First-principles data

CsCl-type MgAg
functional: WC
density of states within about 0.2 eV of the Fermi level: 0.278 states/eV per atom
mean Fermi velocity: 12.86 10⁵ m/s
Drude plasma energy (mean over directions): 8.559 eV
resistivity times mean free path, ρλ (mean over directions): 9.135 10⁻¹⁶ Ω m²

rock-salt lead telluride
functional: PET-OMAD-S (machine-learned potential)
shear modulus (Hill average): 19.82 GPa
Young's modulus (Hill average): 50.95 GPa
elastic constant C11: 114.9 GPa
elastic constant C12: 1.93 GPa
elastic constant C44: 8.03 GPa
Poisson's ratio (Hill average): 0.285
experiment: shear modulus = 23.1 GPa, Young's modulus = 56 GPa (cubic, 293 K, polycrystal average from single-crystal data), C11 = 105.3 GPa (single crystal, 300 K), C12 = 7.64 GPa (altaite, 298 K), C44 = 13 GPa (302 K, ultrasonic pulse-echo), Poisson's ratio = 0.26

rock-salt cesium chloride (space group #225)
functional: GW (G0W0@PBE)
computed band gap: 7.59 eV
experiment: CsCl (Pm-3m): band gap = 8.3 eV

AlBP2 (space group #160)
functional: PBEsol
remark: without LO-TO splitting
top optical phonon: 707 cm-1

2H-silver gallium oxide (space group #194)
functional: GW (G0W0@PBE)
computed band gap: 1.89 eV
experiment: AgGaO2 (α, R-3m): band gap = 2.4 eV

C15 HfW2 (space group Fd-3m), -0.5% uniaxial strain along [111]
functional: PBEsol
density of states within about 0.2 eV of the Fermi level: 0.433 states/eV per atom
Drude plasma energy (mean over directions): 4.761 eV
Drude plasma energy (in the basal plane): 4.755 eV
Drude plasma energy (along c): 4.772 eV
resistivity times mean free path, ρλ (mean over directions): 14.56 10⁻¹⁶ Ω m²
resistivity times mean free path, ρλ (in the basal plane): 14.62 10⁻¹⁶ Ω m²

NbSiAs (space group #129)
functional: r²SCAN+SOC
density of states within about 0.2 eV of the Fermi level: 0.181 states/eV per atom

zinc-blende Si0.5Ge0.5, (001)-plane biaxial strain: -2.4%, cell clamped out of plane
functional: PBE
lowest optical phonon at the zone centre (negative if imaginary): 417.7 cm⁻¹

B2 RuZr
functional: r2SCAN
volume: 17.3 Å³/atom
experiment: volume = 17.16 Å³/atom (diffraction)

cristobalite-type BPO4 (space group I-4), at 3 GPa
functional: mBJ
mean electron mass: 0.66 m_e

HfSiC2 (space group #156)
functional: MACE-MPA-0 (machine-learned potential)
remark: doubtful: it relaxed to a cell whose proportions differ from the given one's by over 8%
bulk modulus: 162 GPa

GaAlO3 (space group #160), (0001) biaxial strain, ε = -1%
functional: PET-OMat-S+D3(BJ) (machine-learned potential)
energy relative to the unstrained cell: 2.481 meV/atom
mean in-plane stress, positive in tension: -3.877 GPa